DFT results

Task: estimate the PBEsol result for rock-salt InP (space group Fm-3m).
Answer: volume 20.4 Å³/atom
Experimentally, InP (F-43m) has a volume of 25.27 Å³/atom (diffraction).

Task: estimate the LDA result for S3 Se1 Sn1 Ti1 (space group P3m1, #156) (biaxially strained by +2.4% in the (0001) plane).
Answer: volume 20.8 Å³/atom

Task: estimate the SevenNet-0 (machine-learned potential) result for MnFe2Co (space group P3m1).
Answer: volume 10.7 Å³/atom

Q: What does GFN1-xTB (tight binding) give for Al1 B3 N4 (space group Pmm2, #25) (under an applied pressure of 0.5 GPa) (remark: doubtful: it relaxed to a cell whose proportions differ from the given one's by over 8%)?
A: The volume is 10.9 Å³/atom.

Q: What does PBEsol give for rock-salt SnAs (space group Fm-3m, #225) (under an applied pressure of 2 GPa)?
A: The volume is 22.7 Å³/atom.

Q: What does PBE give for La2CrO6 (space group I-42m) (-0.5% biaxial strain in the (001) plane)?
A: The volume is 15.9 Å³/atom.
Experiment gives unstrained La2CrO6 (C2/c) a volume of 14.26 Å³/atom (diffraction).

Q: What does PBE give for FeNi3B2 (space group Fmm2) (+1.5% biaxial strain in the (100) plane)?
A: The volume is 9.0 Å³/atom.

Q: What does PBEsol give for Al1 Ni1 O6 Y2 (space group R-3, #148) (biaxially strained by -2% in the (0001) plane)?
A: The volume is 10.0 Å³/atom.

Q: What does PET-OMat-S (machine-learned potential) give for Li2BaSi4 (space group Ima2)?
A: The volume is 23.6 Å³/atom.

Task: estimate the rev-vdW-DF2 result for hexagonal BN (biaxially strained by -1.2% in the (0001) plane).
Answer: volume 8.7 Å³/atom
As measured, unstrained BN (P63/mmc) has a volume of 9.04 Å³/atom (diffraction).

Q: What does PBE give for Ga3AlP2As2 (space group Cm)?
A: The volume is 22.2 Å³/atom.

Task: estimate the PET-OMat-S (machine-learned potential) result for AuGaSTe (space group Aem2).
Answer: volume 26.5 Å³/atom

Q: What does PET-OMAD-S (machine-learned potential) give for CdPb4Se5 (space group I-4m2)?
A: The volume is 36.2 Å³/atom.

Task: estimate the PBE result for L11 PtPd.
Answer: volume 15.4 Å³/atom

Q: What does AM05 give for ordered Hf₁.₅Zr₀.₅N (space group Amm2, #38) (under an applied pressure of 10 GPa)?
A: The volume is 14.6 Å³/atom.

Q: What does PET-OMat-S+D3(BJ) (machine-learned potential) give for Ba2 O6 Pb1 Zr1 (space group P4/mmm, #123) (uniaxial [110] strain of -1%)?
A: The volume is 15.4 Å³/atom.

Q: What does PET-OMat-S (machine-learned potential) give for Ge2 Hf1 Nb1 O8 (space group C222, #21)?
A: The volume is 12.7 Å³/atom.

Q: What does SevenNet-l3i5 (machine-learned potential) give for NbMo7N8 (space group P3m1)?
A: The volume is 10.4 Å³/atom.

Q: What does GFN1-xTB (tight binding) give for Ga5Al2SbAs6 (space group R3m) (at 8 GPa)?
A: The volume is 21.6 Å³/atom.

Q: What does PBE+D3(BJ) give for BiSbTe3 (space group P21/m) (+0.5% biaxial strain in the (001) plane)?
A: The volume is 33.0 Å³/atom.

Task: estimate the SevenNet-0+D3(BJ) (machine-learned potential) result for corundum-type Rh₂O₃.
Answer: volume 10.8 Å³/atom

Q: What does GFN1-xTB (tight binding) give for Al1 B5 P6 (space group Amm2, #38)?
A: The volume is 17.6 Å³/atom.

Task: estimate the PBEsol result for Al1 Ge1 La1 (space group I4₁md, #109).
Answer: volume 22.8 Å³/atom
Measurements on Al1 Ge1 La1 (I41md) find a volume of 23.23 Å³/atom (diffraction).

Task: estimate the PET-MAD-S 1.6 (machine-learned potential) result for Sc4InN5 (space group R-3m) (-1.5% uniaxial strain along [11-20]).
Answer: volume 11.4 Å³/atom